Simulation summary

LDA run on FeCoPtNi (Pmmm), +0.8% equibiaxial strain in (010) finished: density of states within about 0.2 eV of the Fermi level = 0.798 states/eV per atom, mean Fermi velocity = 3.447 10⁵ m/s, spin polarisation near the Fermi level = -35.36 %, largest spin moment on one atom = 2.743 μB
PW91 run on SnGeCO (P3m1) (remark: doubtful) finished: density of states within about 0.2 eV of the Fermi level = 0.069 states/eV per atom
PBE run on VGe₃ (Pm3̄n), +1.5% strain along [111], no Poisson relaxation finished: density of states within about 0.2 eV of the Fermi level = 0.546 states/eV per atom, largest spin moment on one atom = 1.432 μB
LDA run on HfZrSi2 (P21/m), +1% biaxial strain in the (001) plane, other dimensions held finished: density of states within about 0.2 eV of the Fermi level = 0.249 states/eV per atom
PBE run on LaMnSi₂ (Cmcm), +2.4% equibiaxial strain in (100) finished: density of states within about 0.2 eV of the Fermi level = 0.408 states/eV per atom, spin polarisation near the Fermi level = -12.39 %, largest spin moment on one atom = 2.016 μB, energy relative to the unstrained cell = 11.32 meV/atom, mean in-plane stress, positive in tension = 3.936 GPa; vs expt.: unstrained LaMnSi2 (Cmcm): ordered moment = 2.07 μB (for Mn, 2 K, neutron powder diffraction)
PBEsol run on Zr₃Mn₃Sn₂ (P6̄m2), in the unit cell of Ti₃Mn₃Sn₂ finished: density of states within about 0.2 eV of the Fermi level = 1.082 states/eV per atom, spin polarisation near the Fermi level = -6.51 %, largest spin moment on one atom = 2.385 μB
PBE run on GeSiCSn (Cm), +0.75% equibiaxial strain in (100) finished: density of states within about 0.2 eV of the Fermi level = 0.304 states/eV per atom, energy relative to the unstrained cell = 0.735 meV/atom, mean in-plane stress, positive in tension = 0.897 GPa
r2SCAN+D3(BJ) run on monoclinic NbTe2 (C2/m), +1.6% biaxial strain in the (001) plane, other dimensions held finished: density of states within about 0.2 eV of the Fermi level = 0.405 states/eV per atom, energy relative to the unstrained cell = 3.841 meV/atom, mean in-plane stress, positive in tension = 1.526 GPa
optB86b-vdW run on TaPtTe₄ (P2/m) finished: density of states within about 0.2 eV of the Fermi level = 0.620 states/eV per atom
PBEsol run on PtAu₄ (Im3̄m) (remark: doubtful) finished: density of states within about 0.2 eV of the Fermi level = 0.460 states/eV per atom
PBEsol run on ZrMoN₂ (P6̄m2), (0001) in-plane biaxial strain of +1.5%, no out-of-plane cell relaxation finished: density of states within about 0.2 eV of the Fermi level = 0.278 states/eV per atom, energy relative to the unstrained cell = 9.363 meV/atom, mean in-plane stress, positive in tension = 9.662 GPa
PBEsol run on Ag₂GaBC₂ (P6̄m2) finished: density of states within about 0.2 eV of the Fermi level = 0.235 states/eV per atom
r2SCAN run on ordered Cs₀.₅K₀.₅ (Pm3̄m), -1% equibiaxial strain in (001) finished: density of states within about 0.2 eV of the Fermi level = 0.936 states/eV per atom, mean Fermi velocity = 4.825 10⁵ m/s, energy relative to the unstrained cell = -0.117 meV/atom, mean in-plane stress, positive in tension = 0.003 GPa
SCAN run on Ti₃Ir₃GeSi₂ (P6̄2m), in the unit cell of Ti₃Co₃GeSi₂ finished: density of states within about 0.2 eV of the Fermi level = 0.468 states/eV per atom
PBE run on Ni2AgGe (Fm-3m) finished: density of states within about 0.2 eV of the Fermi level = 0.577 states/eV per atom, mean Fermi velocity = 5.702 10⁵ m/s
PBEsol run on BaRh2P2 (I4/mmm) finished: density of states within about 0.2 eV of the Fermi level = 0.645 states/eV per atom